Relaxed structures from a DFT study of interstitial As in HfZrO4 (Cmmm)

They can include metastable forms and reference structures, such as a clean host or a free molecule. Learned potentials proposed many of the starting structures, and made any amorphous part.

A periodic cell (AsHf12O48Zr12, charge -3), relaxed in r2SCAN with forces of up to 0.20 eV/Å left:
73
Lattice="6.855 -6.8707 0 -6.855 -6.8707 0 0 0 -9.7154" pbc="T T T"
O -1.406 -10.302 -9.669
O -2.032 -6.879 -9.667
Hf 0.115 -6.894 -9.701
Hf 3.299 -3.414 -9.704
O 1.273 -9.865 -9.592
O -4.71 -7.301 -9.596
O 4.823 -7.066 -9.505
O -1.409 -3.242 -9.506
O 0.07 -12.371 -8.151
O -3.514 -4.806 -8.15
Zr -0.001 -10.241 -8.093
Zr -3.44 -6.94 -8.09
Zr 3.376 -6.95 -8.093
O 0.037 -5.504 -8.14
O 3.379 -4.802 -8.14
Zr 0.038 -3.359 -8.091
O -3.388 -9.061 -8.02
O 3.378 -9.037 -8.018
O -0.053 -8.117 -8.018
O 0.039 -1.269 -8.023
Hf -0.011 -13.654 -6.468
O -1.357 -10.352 -6.469
O 1.328 -10.331 -6.468
O 2.044 -6.858 -6.466
O -4.769 -6.848 -6.467
O -2.084 -6.821 -6.469
O 4.767 -6.798 -6.469
Hf -0.04 -6.749 -6.467
Hf 3.455 -3.558 -6.469
Hf -3.429 -3.524 -6.466
O -1.353 -3.51 -6.469
O 1.371 -3.449 -6.467
O -3.384 -9.06 -4.919
O 3.378 -9.037 -4.915
O -0.058 -8.117 -4.918
O 0.035 -1.271 -4.917
O 0.069 -12.371 -4.787
Zr -0.003 -10.24 -4.843
Zr -3.438 -6.937 -4.841
Zr 3.379 -6.944 -4.843
O 0.036 -5.505 -4.795
O -3.511 -4.807 -4.786
O 3.381 -4.8 -4.795
Zr 0.039 -3.359 -4.842
O 4.823 -7.069 -3.429
O -1.407 -3.245 -3.427
O -1.408 -10.297 -3.266
O 1.271 -9.863 -3.346
O -4.713 -7.314 -3.344
O -2.033 -6.877 -3.266
Hf 3.342 -10.308 -3.193
Hf -6.782 -6.867 -3.19
Hf 0.117 -6.895 -3.234
O 2.16 -6.87 -3.175
O 1.256 -3.437 -3.176
Hf 3.299 -3.406 -3.232
O -0.956 -12.653 -1.611
As 1.703 -12.02 -1.621
Zr -0.176 -10.283 -1.61
O -3.338 -8.997 -1.608
O 3.483 -8.934 -1.611
O -0.099 -8.178 -1.609
Zr -3.266 -6.884 -1.608
Zr 3.857 -6.777 -1.61
O 0.045 -5.567 -1.61
O 3.371 -4.74 -1.612
O -2.488 -4.533 -1.605
Zr -0.442 -3.532 -1.607
O -0.063 -1.376 -1.609
Hf 3.339 -10.314 -0.03
Hf -6.783 -6.868 -0.03
O 2.161 -6.869 -0.047
O 1.256 -3.438 -0.045

A periodic cell (AsHf12O48Zr12, charge +1), relaxed in r2SCAN with forces of up to 0.29 eV/Å left:
73
Lattice="6.855 -6.8707 0 -6.855 -6.8707 0 0 0 -9.7154" pbc="T T T"
O -1.472 -3.768 -9.593
O -0.083 -12.441 -8.123
Zr -0.041 -10.373 -8.121
O -3.732 -8.966 -8.124
O 3.44 -8.864 -8.123
O 0.034 -8.245 -8.122
As -4.433 -7.225 -8.126
Zr 3.557 -6.767 -8.123
Zr -2.154 -5.706 -8.126
O -0.013 -5.638 -8.124
O 3.393 -4.683 -8.124
O -3.736 -4.525 -8.123
Zr 0.092 -3.401 -8.122
O -0.372 -1.447 -8.123
O -1.47 -3.765 -6.649
O -1.405 -10.288 -6.525
O 1.272 -10.241 -6.47
Hf 3.308 -10.111 -6.47
O 2.177 -6.881 -6.513
O 4.797 -6.801 -6.47
O 1.276 -3.416 -6.455
Hf 3.388 -3.397 -6.465
Hf 0.01 -0.083 -6.513
Hf 0.187 -7.054 -6.433
O -1.888 -6.761 -6.43
O -4.861 -7.008 -6.121
O -0.034 -12.484 -4.888
Zr -0.089 -10.415 -4.866
O -3.37 -8.959 -4.875
Zr -3.327 -6.815 -4.881
Zr 3.502 -6.8 -4.854
O 0.12 -5.61 -4.899
O -3.48 -4.699 -4.936
O 3.361 -4.71 -4.887
Zr -0.112 -3.533 -4.882
O -0.154 -1.421 -4.883
O 3.45 -8.931 -4.829
O 0.041 -8.269 -4.834
O -1.417 -10.359 -3.265
O 1.281 -10.376 -3.266
Hf 3.342 -10.34 -3.265
O -4.716 -6.867 -3.266
Hf 0.072 -6.891 -3.266
O 2.139 -6.858 -3.265
O -1.996 -6.813 -3.267
O 4.821 -6.797 -3.266
O -1.422 -3.589 -3.265
O 1.246 -3.431 -3.264
Hf 3.343 -3.369 -3.266
Hf 0.076 -0.093 -3.266
Zr -0.09 -10.416 -1.665
O -3.368 -8.959 -1.657
O 3.452 -8.931 -1.701
O 0.043 -8.27 -1.699
Zr -3.326 -6.816 -1.653
Zr 3.504 -6.8 -1.677
O -0.032 -12.485 -1.642
O 0.12 -5.611 -1.631
O -3.48 -4.699 -1.594
O 3.362 -4.71 -1.644
Zr -0.111 -3.534 -1.649
O -0.154 -1.421 -1.647
O -4.859 -7.01 -0.411
O 1.271 -10.241 -0.06
Hf 3.307 -10.111 -0.061
Hf 0.189 -7.057 -0.098
O -1.887 -6.767 -0.102
O 4.798 -6.8 -0.06
O 1.275 -3.414 -0.075
Hf 3.388 -3.397 -0.066
O -1.405 -10.287 -0.005
O 2.178 -6.883 -0.018
Hf 0.011 -0.084 -0.016

A periodic cell (AsHf12O48Zr12, charge +3), relaxed in r2SCAN with forces of up to 0.26 eV/Å left:
73
Lattice="6.855 -6.8707 0 -6.855 -6.8707 0 0 0 -9.7154" pbc="T T T"
Hf 0.106 -13.629 -9.714
O 2.15 -6.894 -9.713
Hf 0.079 -6.775 -9.682
O 1.312 -3.351 -9.672
Hf 3.385 -3.444 -9.663
O -1.385 -10.338 -9.645
O -2.012 -6.804 -9.644
O 0.17 -12.326 -8.098
Zr 0.071 -10.211 -8.097
O -3.41 -8.975 -8.098
O 3.453 -8.992 -8.098
O 0.043 -8.114 -8.098
Zr -3.452 -6.865 -8.097
Zr 3.553 -6.884 -8.098
O 0.06 -5.451 -8.098
O 3.357 -4.774 -8.098
O -3.515 -4.721 -8.098
Zr -0.112 -3.331 -8.098
O -0.018 -1.203 -8.097
O -2.011 -6.805 -6.551
Hf 0.107 -13.627 -6.481
O -1.385 -10.338 -6.55
Hf 3.369 -10.326 -6.473
O -4.708 -6.942 -6.458
O 2.149 -6.895 -6.483
Hf 0.08 -6.775 -6.513
O 1.313 -3.353 -6.526
Hf 3.386 -3.443 -6.532
O 1.309 -10.166 -6.402
O 4.855 -6.722 -6.448
O -1.39 -3.448 -6.442
Zr -0.214 -10.137 -4.895
O -3.389 -9.012 -4.879
O -0.117 -8.089 -4.881
Zr -3.21 -6.997 -4.943
Zr 3.443 -6.757 -4.883
O -3.657 -4.892 -4.949
O 3.355 -4.718 -4.863
Zr 0.059 -3.392 -4.93
O 0.012 -1.258 -4.928
O 3.625 -8.906 -4.803
O 0.052 -5.471 -4.85
O 0.308 -12.301 -4.662
O -1.465 -10.305 -3.241
O 1.101 -10.008 -3.24
As 3.819 -9.788 -3.242
O -4.692 -6.902 -3.24
O 2.116 -6.87 -3.24
O -2.036 -6.765 -3.24
Hf 0.063 -6.796 -3.241
O 4.803 -6.788 -3.24
Hf -4.793 -4.852 -3.238
Hf 3.343 -3.429 -3.24
O 1.297 -3.338 -3.24
O -1.303 -3.136 -3.241
Hf -0.07 -0.163 -3.24
O 0.31 -12.3 -1.819
O 3.627 -8.907 -1.679
Zr -0.217 -10.137 -1.587
O -3.387 -9.013 -1.601
O -0.117 -8.089 -1.599
Zr 3.443 -6.758 -1.598
O 0.053 -5.471 -1.632
O 3.358 -4.719 -1.617
Zr 0.057 -3.393 -1.552
O 0.011 -1.258 -1.553
Zr -3.21 -6.997 -1.537
O -3.655 -4.891 -1.531
O 1.307 -10.166 -0.079
Hf 3.368 -10.325 -0.007
O -4.707 -6.944 -0.022
O 4.855 -6.724 -0.032
O -1.391 -3.448 -0.038

A periodic cell (AsHf12O48Zr12, charge -2, atomic moments summing to 0.7 μB), relaxed in r2SCAN with forces of up to 0.18 eV/Å left:
73
Lattice="6.855 -6.8707 0 -6.855 -6.8707 0 0 0 -9.7154" pbc="T T T"
Hf -3.379 -10.282 -9.702
O -2.131 -6.874 -9.67
Hf 6.792 -6.913 -9.698
Hf -3.377 -3.437 -9.689
O -1.304 -10.245 -9.641
O 4.728 -6.934 -9.631
O -1.286 -3.496 -9.618
O 0.063 -12.414 -8.09
Zr 0.087 -10.299 -8.083
O -3.441 -8.954 -8.092
O 3.381 -9.003 -8.07
O 0.043 -8.171 -8.103
Zr 3.336 -6.875 -8.089
Zr -3.54 -6.845 -8.094
O 0.034 -5.534 -8.101
O -3.466 -4.77 -8.072
O 3.36 -4.76 -8.083
Zr 0.108 -3.458 -8.079
O 0.01 -1.349 -8.081
O -2.145 -6.809 -6.555
Hf -3.368 -10.261 -6.475
O -1.305 -10.239 -6.542
Hf -0.056 -6.867 -6.483
O 4.726 -6.929 -6.532
Hf 6.802 -6.892 -6.471
O -1.301 -3.429 -6.503
O 1.376 -10.244 -6.391
O -4.799 -6.908 -6.417
O 2.036 -6.923 -6.397
Hf -3.39 -3.454 -6.45
O 1.379 -3.395 -6.415
O -0.208 -12.364 -5.041
O -0.419 -8.104 -4.962
O 3.632 -4.785 -5.037
O 3.652 -9.029 -4.896
Zr -3.364 -7.01 -4.861
O -0.002 -5.477 -4.908
O -3.408 -4.817 -4.872
Zr -0.042 -10.237 -4.806
O -3.44 -9.062 -4.798
Zr 3.458 -6.876 -4.824
Zr -0.014 -3.286 -4.848
O 0.006 -1.227 -4.795
Hf -0.02 -6.65 -3.262
Hf 0.113 -13.332 -3.242
O 1.093 -11.292 -3.226
O -1.42 -10.364 -3.222
As 1.711 -8.59 -3.226
O -4.737 -6.923 -3.245
O -2.076 -6.764 -3.211
O 4.841 -6.809 -3.236
O 2.326 -5.886 -3.233
Hf 3.31 -3.842 -3.217
Hf -3.408 -3.653 -3.197
O -1.355 -3.538 -3.248
O 1.305 -3.381 -3.212
O -3.438 -9.077 -1.663
Zr 3.466 -6.939 -1.65
O 0.008 -1.241 -1.659
Zr -0.035 -10.299 -1.634
O -0.229 -8.144 -1.561
Zr -3.416 -7.018 -1.611
O -0.024 -5.486 -1.586
O -3.431 -4.826 -1.55
Zr -0.068 -3.294 -1.597
O 3.845 -9.07 -1.494
O -0.21 -12.39 -1.421
O 3.628 -4.811 -1.417
O 1.386 -10.252 -0.06
O 2.048 -6.93 -0.066
O -4.811 -6.907 -0.043
Hf -0.042 -6.849 -0.008
O 1.367 -3.394 -0.041

A periodic cell (AsHf12O48Zr12, charge +4, atomic moments summing to 0.8 μB), relaxed in r2SCAN with forces of up to 0.27 eV/Å left:
73
Lattice="6.855 -6.8707 0 -6.855 -6.8707 0 0 0 -9.7154" pbc="T T T"
O -2.002 -6.727 -9.714
O -4.819 -7.047 -9.627
O -1.43 -3.718 -9.54
O 0.019 -12.449 -8.123
Zr -0.032 -10.367 -8.122
O -3.647 -8.99 -8.123
O 3.432 -8.888 -8.123
O -0.042 -8.236 -8.123
As -3.969 -7.301 -8.125
Zr 3.404 -6.795 -8.123
O 0.105 -5.603 -8.123
Zr -1.932 -5.417 -8.123
O 3.325 -4.7 -8.124
O -3.731 -4.587 -8.123
Zr 0.252 -3.315 -8.123
O -0.057 -1.335 -8.124
O -1.429 -3.718 -6.703
O -4.818 -7.047 -6.622
O -1.395 -10.353 -6.52
O 1.267 -10.18 -6.468
Hf 3.282 -10.109 -6.464
O 2.123 -6.936 -6.47
Hf 6.738 -6.873 -6.483
O 4.74 -6.798 -6.51
O -1.999 -6.722 -6.528
Hf 0.134 -7.082 -6.427
Hf 3.421 -3.506 -6.417
O 1.324 -3.434 -6.424
O -3.526 -4.741 -4.962
O 0.056 -12.486 -4.883
Zr -0.079 -10.382 -4.852
O -3.421 -8.939 -4.92
Zr -3.389 -6.825 -4.875
O 0.027 -5.618 -4.923
Zr -0.104 -3.531 -4.883
O -0.092 -1.389 -4.924
O 3.478 -8.96 -4.821
O -0.057 -8.254 -4.818
Zr 3.457 -6.842 -4.837
O 3.379 -4.737 -4.838
Hf 3.351 -10.368 -3.265
O -1.426 -10.349 -3.266
O 1.29 -10.348 -3.265
Hf -3.516 -10.214 -3.266
O -4.733 -6.906 -3.265
Hf 0.023 -6.862 -3.265
O 2.088 -6.877 -3.265
O -2.105 -6.796 -3.267
O 4.809 -6.831 -3.266
O -1.417 -3.583 -3.266
O 1.241 -3.442 -3.264
Hf 0.026 -0.113 -3.266
Zr -0.079 -10.383 -1.679
O 3.479 -8.96 -1.71
O -0.055 -8.255 -1.712
Zr -3.388 -6.823 -1.658
Zr 3.458 -6.842 -1.695
O 3.38 -4.737 -1.693
O 0.057 -12.487 -1.648
O -3.419 -8.94 -1.612
O 0.022 -5.619 -1.606
O -3.522 -4.74 -1.568
Zr -0.105 -3.53 -1.649
O -0.096 -1.389 -1.608
O 1.267 -10.18 -0.062
Hf 3.283 -10.108 -0.066
Hf 0.134 -7.083 -0.103
O 2.123 -6.937 -0.061
Hf 3.421 -3.505 -0.115
O 1.324 -3.432 -0.108
O -1.395 -10.352 -0.01
Hf 6.738 -6.873 -0.048
O 4.739 -6.797 -0.02

A periodic cell (AsHf12O48Zr12, charge +1), relaxed in HSE06 with forces of up to 0.13 eV/Å left:
73
Lattice="6.855 -6.8707 0 -6.855 -6.8707 0 0 0 -9.7154" pbc="T T T"
Hf 0.095 -13.622 -9.711
O -1.393 -10.305 -9.66
O -2.017 -6.889 -9.667
Hf 0.109 -6.771 -9.698
O 4.861 -6.696 -9.713
Hf -3.488 -3.525 -9.705
O -1.362 -3.485 -9.708
Hf 3.357 -3.493 -9.685
O 0.156 -12.321 -8.099
Zr 0.045 -10.209 -8.099
O -3.449 -9.011 -8.096
O 3.418 -9.023 -8.102
O 0.075 -8.12 -8.097
Zr -3.421 -6.926 -8.098
Zr 3.515 -6.936 -8.094
O 0.059 -5.456 -8.098
O -3.492 -4.835 -8.1
O 3.342 -4.793 -8.099
Zr -0.071 -3.343 -8.098
O -0.002 -1.215 -8.097
Hf 0.096 -13.619 -6.483
O -1.394 -10.305 -6.537
O -4.697 -6.966 -6.461
O -2.017 -6.889 -6.528
Hf 0.109 -6.769 -6.497
O 2.16 -6.817 -6.474
O 4.862 -6.694 -6.482
Hf -3.487 -3.526 -6.49
O -1.362 -3.484 -6.487
Hf 3.357 -3.498 -6.511
O 1.28 -3.348 -6.474
O 1.271 -10.24 -6.431
O 3.556 -8.871 -5.244
Zr -0.207 -10.162 -4.896
O -0.045 -8.109 -4.882
Zr -3.235 -7.045 -4.929
O -3.549 -4.931 -4.933
O 3.36 -4.772 -4.894
Zr -0.038 -3.373 -4.895
O -0.032 -1.23 -4.892
O -3.429 -9.045 -4.848
Zr 3.525 -6.88 -4.836
O -0.022 -5.457 -4.844
O 0.334 -12.262 -4.72
O -1.461 -10.289 -3.241
O 1.084 -10.015 -3.24
As 3.775 -9.277 -3.237
O -2.039 -6.874 -3.24
O -4.668 -6.808 -3.24
Hf 0.072 -6.79 -3.24
O 2.114 -6.749 -3.238
O 4.894 -6.447 -3.237
Hf -4.584 -4.699 -3.24
Hf 3.322 -3.559 -3.241
O 1.257 -3.392 -3.24
O -1.363 -3.09 -3.239
Hf -0.022 -0.028 -3.239
O 0.335 -12.261 -1.761
Zr -0.209 -10.162 -1.587
O -3.426 -9.044 -1.633
O -0.046 -8.109 -1.599
Zr -3.235 -7.045 -1.551
Zr 3.524 -6.873 -1.637
O -0.021 -5.458 -1.635
O 3.359 -4.77 -1.585
Zr -0.039 -3.374 -1.585
O -0.031 -1.23 -1.588
O -3.547 -4.93 -1.548
O 3.569 -8.876 -1.252
O 1.272 -10.237 -0.052
O -4.697 -6.968 -0.019
O 2.162 -6.822 -0.007
O 1.28 -3.345 -0.006

A periodic cell (AsHf12O48Zr12, net moment 1 μB), relaxed in HSE06 with forces of up to 0.12 eV/Å left:
73
Lattice="6.855 -6.8707 0 -6.855 -6.8707 0 0 0 -9.7154" pbc="T T T"
O -1.343 -10.273 -9.683
Hf 3.447 -10.164 -9.658
O 4.75 -6.995 -9.654
Hf 0.009 -6.836 -9.692
O -1.325 -3.391 -9.698
O 1.335 -3.42 -9.701
Hf 3.407 -3.432 -9.674
Hf -0.005 -0.104 -9.676
O 1.354 -10.029 -9.613
O -4.732 -7.253 -9.554
O 0.053 -12.407 -8.159
O -3.465 -4.769 -8.16
Zr 0.021 -10.274 -8.092
O -0.048 -8.159 -8.068
Zr -3.407 -6.897 -8.082
Zr 3.42 -6.873 -8.075
O 0.009 -5.515 -8.101
O 3.419 -4.786 -8.111
Zr 0.011 -3.425 -8.072
O -3.337 -9.02 -8.037
O 3.478 -8.98 -8
O -0.062 -1.33 -8.017
Hf 0.009 -13.659 -6.473
O -1.312 -10.352 -6.471
Hf -3.387 -10.341 -6.465
O 1.349 -10.318 -6.473
O 2.077 -6.876 -6.47
O -4.755 -6.848 -6.464
O -2.083 -6.83 -6.462
Hf -0.014 -6.843 -6.47
O 4.762 -6.774 -6.467
Hf -3.42 -3.539 -6.468
O -1.331 -3.524 -6.469
O 1.35 -3.434 -6.468
Zr 0.028 -10.275 -4.856
O -3.362 -9.016 -4.885
O 3.48 -8.982 -4.935
O -0.055 -8.157 -4.875
Zr 3.406 -6.878 -4.863
Zr 0.006 -3.428 -4.864
O -0.061 -1.331 -4.922
O 0.046 -12.406 -4.783
Zr -3.406 -6.896 -4.837
O 0.01 -5.516 -4.835
O -3.468 -4.767 -4.776
O 3.421 -4.79 -4.826
O -4.75 -7.185 -3.358
O -1.346 -10.276 -3.265
Hf 3.434 -10.168 -3.274
O 1.346 -9.999 -3.336
O 4.741 -6.992 -3.284
Hf 3.406 -3.447 -3.258
Hf -0.03 -0.104 -3.273
O -2.1 -6.865 -3.194
O 2.099 -6.87 -3.216
Hf 0.006 -6.843 -3.246
O -1.329 -3.39 -3.239
O 1.333 -3.423 -3.237
O -0.487 -12.505 -1.612
As 1.478 -12.062 -1.592
Zr -0.147 -10.142 -1.623
O -3.362 -9.028 -1.615
O 3.459 -8.942 -1.61
O -0.038 -8.132 -1.608
Zr -3.456 -7.005 -1.595
Zr 3.487 -6.832 -1.607
O 0.01 -5.519 -1.612
O 3.439 -4.763 -1.606
O -3.392 -4.717 -1.609
Zr -0.014 -3.45 -1.612
O 0.033 -1.36 -1.616
O -2.097 -6.858 -0.018
O 2.103 -6.871 -0.003

A periodic cell (AsHf12O48Zr12, charge -1), relaxed in HSE06 with forces of up to 0.12 eV/Å left:
73
Lattice="6.855 -6.8707 0 -6.855 -6.8707 0 0 0 -9.7154" pbc="T T T"
O -1.364 -10.285 -9.654
Hf 3.382 -10.149 -9.665
Hf -6.813 -6.91 -9.698
Hf 0.082 -6.82 -9.698
O -1.36 -3.434 -9.695
O 1.319 -3.419 -9.703
Hf 3.376 -3.425 -9.67
O 1.333 -9.939 -9.633
O -4.679 -7.268 -9.577
O 4.784 -7.084 -9.548
O -3.492 -4.771 -8.17
O 0.059 -12.393 -8.119
Zr 0.038 -10.276 -8.09
O -0.041 -8.147 -8.068
Zr -3.382 -6.894 -8.1
Zr 3.4 -6.885 -8.078
O 0.041 -5.508 -8.101
O 3.423 -4.786 -8.116
Zr 0 -3.405 -8.077
O -3.337 -9.022 -8.032
O 3.439 -9 -7.989
O 0.003 -1.336 -8.022
Hf 0.017 -13.688 -6.468
O -1.305 -10.33 -6.469
O 1.347 -10.31 -6.467
O 2.074 -6.881 -6.466
O -4.725 -6.84 -6.467
O -2.066 -6.811 -6.468
Hf -0.007 -6.836 -6.468
O 4.77 -6.794 -6.468
Hf -3.426 -3.558 -6.467
O -1.34 -3.52 -6.469
Hf 3.474 -3.482 -6.468
O 1.349 -3.449 -6.468
O -3.335 -9.022 -4.906
O 3.442 -9 -4.948
O -0.044 -8.147 -4.87
Zr 3.401 -6.883 -4.857
Zr 0 -3.407 -4.86
O 0.003 -1.337 -4.916
O 0.058 -12.393 -4.816
Zr 0.037 -10.277 -4.844
Zr -3.38 -6.894 -4.832
O 0.041 -5.509 -4.835
O -3.492 -4.771 -4.765
O 3.425 -4.785 -4.818
O -4.678 -7.276 -3.358
O 4.785 -7.086 -3.386
O -1.364 -10.282 -3.279
Hf 3.381 -10.147 -3.27
O 1.332 -9.936 -3.305
Hf 3.376 -3.421 -3.266
O 2.165 -6.853 -3.186
O -2.069 -6.827 -3.182
Hf 0.083 -6.825 -3.239
O -1.36 -3.433 -3.241
O 1.319 -3.418 -3.233
Hf 0.041 -0.043 -3.238
O -0.848 -12.682 -1.611
As 1.234 -12.121 -1.617
Zr -0.232 -10.102 -1.608
O -3.305 -9.025 -1.608
O 3.54 -8.934 -1.609
O -0.032 -8.114 -1.609
Zr -3.46 -6.992 -1.608
Zr 3.774 -6.775 -1.609
O 0.036 -5.51 -1.611
O -3.652 -4.744 -1.612
O 3.42 -4.744 -1.611
Zr -0.06 -3.433 -1.611
O 0.051 -1.384 -1.609
O 2.166 -6.85 -0.036
O -2.068 -6.827 -0.037

A periodic cell (AsHf12O48Zr12, charge -2, net moment 1 μB), relaxed in HSE06:
73
Lattice="6.855 -6.8707 0 -6.855 -6.8707 0 0 0 -9.7154" pbc="T T T"
Hf -3.474 -10.256 -9.686
O -1.352 -10.284 -9.663
Hf 3.41 -10.173 -9.696
Hf 0.071 -6.848 -9.699
O -1.328 -3.372 -9.653
O 1.344 -9.957 -9.633
O -4.702 -7.267 -9.571
O 4.761 -7.116 -9.519
O -3.483 -4.771 -8.168
O 0.04 -12.392 -8.127
Zr 0.051 -10.282 -8.096
O -0.033 -8.155 -8.058
Zr -3.418 -6.895 -8.102
Zr 3.37 -6.891 -8.081
O 0.033 -5.512 -8.109
O 3.427 -4.782 -8.133
Zr 0.027 -3.397 -8.076
O -3.341 -9.022 -8.018
O 3.434 -9.001 -7.983
O 0.01 -1.332 -8.012
Hf -0.009 -13.684 -6.469
O -1.295 -10.337 -6.47
O 1.351 -10.326 -6.467
O 2.05 -6.872 -6.467
O -4.75 -6.828 -6.467
O -2.082 -6.818 -6.468
Hf -0.036 -6.822 -6.468
O 4.751 -6.783 -6.468
Hf -3.412 -3.543 -6.466
O -1.324 -3.522 -6.468
O 1.371 -3.458 -6.467
Hf 3.491 -3.508 -6.468
O -3.336 -9.023 -4.92
O 3.436 -9.002 -4.946
O -0.039 -8.154 -4.88
Zr 3.37 -6.891 -4.855
Zr 0.023 -3.4 -4.859
O 0.007 -1.334 -4.928
O 0.038 -12.393 -4.811
Zr 0.046 -10.284 -4.841
Zr -3.419 -6.898 -4.833
O 0.034 -5.513 -4.827
O -3.485 -4.773 -4.764
O 3.427 -4.781 -4.802
O -4.702 -7.281 -3.366
O 4.759 -7.114 -3.416
O -1.355 -10.282 -3.272
O 1.339 -9.949 -3.305
O -1.331 -3.374 -3.28
Hf -3.476 -10.254 -3.249
Hf 3.405 -10.178 -3.236
Hf 0.072 -6.851 -3.236
O -2.069 -6.844 -3.217
O 2.146 -6.837 -3.189
O 1.319 -3.417 -3.22
Hf -0.01 -0.044 -3.222
As 1.296 -12.207 -1.623
Zr -0.187 -10.174 -1.611
O -3.315 -8.987 -1.609
O 3.513 -8.896 -1.61
O -0.032 -8.147 -1.609
Zr -3.428 -6.893 -1.61
Zr 3.787 -6.75 -1.609
O 5.823 -5.854 -1.61
O 0.003 -5.525 -1.611
O -3.199 -4.654 -1.603
O 3.379 -4.713 -1.611
Zr -0.088 -3.447 -1.61
O 0.007 -1.399 -1.61
O -2.067 -6.848 -0.001
O 2.147 -6.836 -0.032
O 1.321 -3.418 0
Hf -0.006 -0.037 -0.003

A periodic cell (AsHf12O48Zr12, charge -3), relaxed in HSE06:
73
Lattice="6.855 -6.8707 0 -6.855 -6.8707 0 0 0 -9.7154" pbc="T T T"
Hf -3.356 -10.275 -9.707
Hf 6.78 -6.899 -9.707
Hf -3.366 -3.442 -9.711
O -1.284 -10.257 -9.634
O 4.706 -6.916 -9.635
O -2.17 -6.801 -9.628
O -1.261 -3.502 -9.628
O 0.072 -12.407 -8.087
Zr 0.091 -10.296 -8.087
O 3.409 -8.994 -8.086
O -3.445 -8.946 -8.086
O 0.014 -8.18 -8.087
Zr 3.331 -6.878 -8.086
Zr -3.571 -6.839 -8.087
O 0.055 -5.53 -8.087
O -3.486 -4.773 -8.087
O 3.351 -4.767 -8.086
Zr 0.138 -3.465 -8.086
O 0.012 -1.357 -8.086
Hf -3.355 -10.275 -6.465
O -1.283 -10.259 -6.538
Hf -0.068 -6.862 -6.461
O 4.705 -6.915 -6.539
Hf 6.778 -6.899 -6.466
O -2.171 -6.802 -6.544
O -1.261 -3.503 -6.544
Hf -3.365 -3.441 -6.458
O 1.382 -10.225 -6.403
O 2.041 -6.952 -6.402
O -4.806 -6.907 -6.407
O 1.374 -3.394 -6.408
O -0.192 -12.354 -5.042
O 3.87 -9.046 -4.957
O -0.44 -8.125 -4.954
O 3.61 -4.821 -5.041
Zr -3.387 -7.008 -4.853
O -0.003 -5.487 -4.88
O -3.429 -4.815 -4.878
Zr -0.043 -3.295 -4.855
Zr 0.002 -10.223 -4.802
O -3.433 -9.059 -4.801
Zr 3.421 -6.953 -4.802
O 0.003 -1.244 -4.801
Hf 0.105 -13.304 -3.228
O 1.085 -11.266 -3.229
O -1.399 -10.367 -3.23
As 1.712 -8.593 -3.227
O -4.733 -6.917 -3.228
O -2.105 -6.756 -3.23
O 4.819 -6.805 -3.228
Hf -0.022 -6.696 -3.23
O 2.329 -5.914 -3.227
Hf 3.319 -3.87 -3.228
Hf -3.401 -3.608 -3.227
O -1.324 -3.545 -3.23
O 1.303 -3.386 -3.229
Zr -0.002 -10.223 -1.656
O -3.433 -9.06 -1.657
Zr 3.423 -6.954 -1.654
O 0.001 -1.244 -1.657
Zr -3.381 -7.009 -1.603
O -0.005 -5.487 -1.579
O -3.427 -4.816 -1.578
Zr -0.047 -3.295 -1.602
O 3.87 -9.05 -1.503
O -0.449 -8.125 -1.504
O -0.192 -12.353 -1.415
O 3.613 -4.82 -1.417
O 1.382 -10.223 -0.056
O 2.041 -6.951 -0.056
O -4.805 -6.909 -0.051
O 1.374 -3.395 -0.05
Hf -0.066 -6.861 0.001

A periodic cell (AsHf12O48Zr12, charge -4, net moment 1 μB), relaxed in HSE06:
73
Lattice="6.855 -6.8707 0 -6.855 -6.8707 0 0 0 -9.7154" pbc="T T T"
Hf -3.35 -10.286 -9.713
Hf -0.051 -6.853 -9.713
Hf 6.773 -6.889 -9.713
Hf -3.38 -3.451 -9.71
O -1.297 -10.246 -9.64
O 4.72 -6.928 -9.641
O -2.167 -6.807 -9.626
O -1.265 -3.494 -9.627
O 0.061 -12.403 -8.087
Zr 0.067 -10.289 -8.087
O -3.458 -8.954 -8.087
O 3.428 -9.003 -8.086
O -0.005 -8.172 -8.087
Zr -3.568 -6.853 -8.087
Zr 3.356 -6.885 -8.086
O 0.048 -5.518 -8.087
O -3.479 -4.785 -8.086
O 3.362 -4.771 -8.086
Zr 0.135 -3.45 -8.086
O 0.026 -1.349 -8.086
Hf -3.349 -10.285 -6.46
O -1.297 -10.246 -6.532
Hf -0.053 -6.852 -6.463
O 4.72 -6.928 -6.533
Hf 6.772 -6.889 -6.46
O -2.167 -6.809 -6.546
Hf -3.381 -3.45 -6.46
O -1.265 -3.496 -6.547
O 1.385 -10.216 -6.432
O 2.038 -6.959 -6.43
O -4.801 -6.913 -6.407
O 1.368 -3.389 -6.407
O -0.155 -12.34 -5.045
O 3.862 -9.063 -4.959
O -0.432 -8.109 -4.959
O 3.577 -4.835 -5.045
Zr -3.38 -7.014 -4.853
O -0.01 -5.473 -4.883
O -3.422 -4.829 -4.882
Zr -0.054 -3.289 -4.853
Zr 0.032 -10.194 -4.764
O -3.432 -9.065 -4.798
Zr 3.393 -6.981 -4.763
O 0.001 -1.238 -4.798
Hf 0.106 -13.28 -3.228
O 1.139 -11.268 -3.228
O -1.423 -10.431 -3.23
As 1.711 -8.59 -3.227
O -4.724 -6.927 -3.228
O -2.098 -6.763 -3.23
Hf -0.002 -6.692 -3.23
O 4.846 -6.74 -3.228
O 2.279 -5.908 -3.229
Hf 3.317 -3.894 -3.229
Hf -3.426 -3.612 -3.227
O -1.332 -3.539 -3.228
O 1.293 -3.376 -3.229
Zr 0.028 -10.195 -1.693
O -3.433 -9.065 -1.659
Zr 3.392 -6.982 -1.694
O 0 -1.239 -1.66
Zr -3.375 -7.015 -1.605
O -0.011 -5.474 -1.575
O -3.421 -4.83 -1.575
Zr -0.053 -3.289 -1.604
O 3.858 -9.065 -1.499
O -0.441 -8.111 -1.499
O -0.156 -12.34 -1.411
O 3.577 -4.834 -1.413
O -4.799 -6.915 -0.051
O 1.368 -3.39 -0.051
O 1.384 -10.215 -0.028
O 2.038 -6.959 -0.026
